Calculated properties

According to PET-OMat-S (machine-learned potential), inverse Heusler CoFe2Si (F-43m) (+2% biaxial strain in the (001) plane) has a cell volume per atom of 11.2 Å^3/atom.

According to HSE06+D3, C10H12N2O8S2 (P-1) (+1% biaxial strain in the (001) plane) has a cell volume per atom of 10.4 Å^3/atom. In experiments on unstrained C10H12N2O8S2 (P-1), the volume is 10.53 Å³/atom (diffraction).

At the PET-OMat-S (machine-learned potential) level, AlPd2 (Pnma) shows a cell volume per atom of 14.7 Å^3/atom.

At the MACE-MPA-0 (machine-learned potential) level, Ni2TiSi6 (P-3m1) (-2% biaxial strain in the (0001) plane) shows a cell volume per atom of 14.1 Å^3/atom.